1. A15 V3Si [Pm-3n], Sb substituting for Si, 1 in 8: PET-OMAD-S (machine-learned potential) substitution energy 1.19 eV
2. trivanadium tetrasulfide(0001) slab [No. 176], 8.0 Å slab: PET-OMat-S (machine-learned potential) surface formation energy 0.83 J/m^2
3. MgCdZn₂S₄(112̄0) slab [No. 160], 7.8 Å slab: PBEsol electron affinity (EA) 3.75 eV
4. Pb₅S₄Se(112̄0) slab [No. 166], 8.4 Å slab: LDA electron affinity (EA) 3.57 eV
5. MgZnSSe [No. 25], As(Se), As doping level: 12.5%: LDA total magnetic moment per cell 1 μB, largest local magnetic moment (spin contribution) 0.548 μB
6. Co₂Al(112̄0) slab [No. 164], 7.9 Å slab: PBEsol total magnetic moment per atom 0.72 μ_B/atom
7. CuPt-ordered InGaAs2 [R3m], (11-20) surface, 8.3 Å film: HSE06 VBM depth below vacuum 5.31 eV
8. 2H-tantalum disulfide: AM05 (remark: doubtful: it includes the strain energy of another functional's geometry) enthalpy of formation -1.03 eV atom⁻¹ [experimental value: formation enthalpy -354 kJ/mol, or -1.223 eV/atom (powder, Kubaschewski's thermochemical tables)]
9. MnP-type nickel monosilicide(001) slab [No. 62], 11.0 Å slab: r2SCAN+rVV10 work function φ 4.54 eV [experimental value: NiSi (Pnma): work function 4.82 eV]
10. MgZnO₂ [No. 31], In(Zn), substituted fraction x = 1/8: PBEsol a 3.293 Å, lattice constant b 5.665 Å, c-axis lattice parameter 5.223 Å, ⟨d⟩ from the doped site to its 4 NNs 2.107 Å, lattice volume change on a per-atom basis 2.751 %
11. Al₂CS(112̄0) slab [No. 166], 4.8 Å slab: PBE surface formation energy 1.60 J/m^2
12. SnGe [P3m1], Sb substituting for Ge (next to 4 Ge), 1 in 12: PBEsol (remark: doubtful: it includes the strain energy of another functional's geometry) substitution energy 0.18 eV
13. CdZnO₂ [No. 8], v(Cd)[0], +3% biaxial epitaxial strain on (101̄0) (ordered-phase indexing), 36-atom simulation cell: r2SCANh (remark: doubtful: the step to a band edge, which was taken from another method's bands, may not hold here) calculated max. energy gap near E_F 0.457 eV, calculated occupied-unoccupied gap 0.250 eV
14. W₂Mo₂SSe₇ [No. 156], S(W)[0] (site 2 of 2), supercell size: 36 atoms, reference: pure elements: MACE-MPA-0 (machine-learned potential) (remark: doubtful: it includes the strain energy of another functional's geometry) formation energy E_f 4.01 eV
15. zircon-type thorium germanate, Ta(Th), substituted fraction x = 1/6: PBE0 (remark: doubtful: differences from other cells or methods may come from unequal k-meshes, smearings or other settings) largest local magnetic moment (spin contribution) 0.525 μB
16. orthorhombic germanium monosulfide [No. 62], 2D slab, 1 ML: PBE0@PBE electron affinity (EA) 2.69 eV [experimental value: GeS (Pnma): electron affinity 4.11 eV (photoemission ionisation energy minus band gap)]
17. Tl₃AsSeS₂ [No. 8]: r²SCAN atomic volume 28.6 Å^3/atom
18. InGaAlN₃ [No. 156], v(N)[0] (next to 3 Ga and 1 In), supercell size: 24 atoms: PBE+D3(BJ) (remark: doubtful) total magnetic moment per cell 0.116 μB, largest local magnetic moment (spin contribution) 0.010 μB
19. Pb₂AlTaO₆ [No. 123], N(O) (next to 1 Al and 1 Ta), substituted fraction x = 1/18: PBE (remark: doubtful: the moment doesn't fit the electron count, so bands are partly filled on this k-mesh) total magnetic moment per cell 0.832 μB, largest local magnetic moment (spin contribution) 0.352 μB
20. YScIn₂N₄(010) slab [No. 12], 6.7 Å slab: PBE calculated min. direct gap 0.289 eV
21. TiVO₄ [No. 119]: TPSS DOS near E_F (about ±0.4 eV) 0.428 states/eV per atom, spin polarization near the Fermi level 93.08 %, largest local magnetic moment (spin contribution) 0.968 μB
22. Al4P3As [R3m], Te substituting for P (site 2 of 3), 1 in 12: PBE a 3.961 Å, c-axis lattice parameter 38.67 Å, ⟨d⟩ from the doped site to its 4 NNs 2.695 Å, lattice volume change on a per-atom basis 1.840 %
23. K2Na2Pb2P3N [Fmm2]: PET-MAD-S 1.6 (machine-learned potential) (remark: doubtful: the cell and its end members may not have kept one structure) enthalpy of mixing ΔH_mix from the P4̄m2 end members KNaPbN₂ and KNaPbP₂ 15.22 meV/atom
24. MgSnSSe(112̄0) slab [No. 160], 7.8 Å slab: HSE06@PBE electron affinity (EA) 3.11 eV